Computed values

1. BiMgTe<sub>2</sub>I [C2/m, #12]: r²SCAN formation energy -0.68 eV/atom
2. TiSb<sub>12</sub>O<sub>20</sub> [I23, #197]: r²SCAN density-of-states mass of the electrons 3.13 mₑ, electron mass in the lightest direction 1.01 mₑ, electron mass in the heaviest direction 1.01 mₑ, electrons' distance to the next band at their edge 0.01 eV, density-of-states mass of the holes 3.24 mₑ, hole mass in the lightest direction 1.68 mₑ
3. AgHg<sub>2</sub>TaF<sub>6</sub> [P-31m, #162]: r²SCAN width of the clear window above the lowest plasmon 0.37 eV, width of the hyperbolic range of photon energy 1.76 eV, chroma C* 3, lightness L* 74, redness a* 2, yellowness b* 2
4. LaRh<sub>3</sub>B<sub>2</sub> [P6/mmm, #191]: linear response in PBEsol electron-phonon coupling λ 0.74 [expt.: electron–phonon coupling constant = 0.43 (hexagonal kagome-layered structure, by McMillan's formula, heat capacity with McMillan formula)]
5. Ca<sub>2</sub>GaN [Cmcm, #63]: r²SCAN+rVV10 share of sunlight that a flat surface absorbs 54 %, plasmonic quality −ε1/ε2 at 1550 nm 0.68, reflectance at 1550 nm 60 %, transmittance of daylight through a film 10 nm thick 42 %, contrast of the reflectance between polarisations at 1550 nm 51 points, ratio of the second-greatest to the greatest of the three principal plasma energies 0.77
6. InSnSeCl [Pmn2<sub>1</sub>, #31]: rev-vdW-DF2 magnetic moment 0.00 μB/atom
7. SrCaZr<sub>2</sub>O<sub>6</sub> [P2<sub>1</sub>/m, #11]: r²SCAN electronic permittivity 4.26, lowest optical vibration at Γ 92 cm⁻¹, highest vibration at Γ, with the longitudinal shift 778 cm⁻¹, mean frequency of the polar vibrations 136 cm⁻¹
8. GaTeCl [Cmc2<sub>1</sub>, #36]: r²SCAN+rVV10 (remark: without LO-TO splitting) highest zone-center phonon 362 cm-1
9. CsCuMgS2 [I-4m2]: r²SCAN electronic permittivity 4.57
10. CaRhSn2 [Cmcm]: isotropic Eliashberg theory in PBEsol superconducting temperature by isotropic Eliashberg theory 0.0 K
11. NbN [P-62m, #189]: r²SCAN volume 11.5 Å³/atom [expt.: NbN (Fm-3m): volume = 10.57 Å³/atom (diffraction)]
12. Sc<sub>2</sub>N [R-3m, #166]: PBEsol with the coupling to phonons Sommerfeld coefficient γ 6.44 mJ/(mol K²)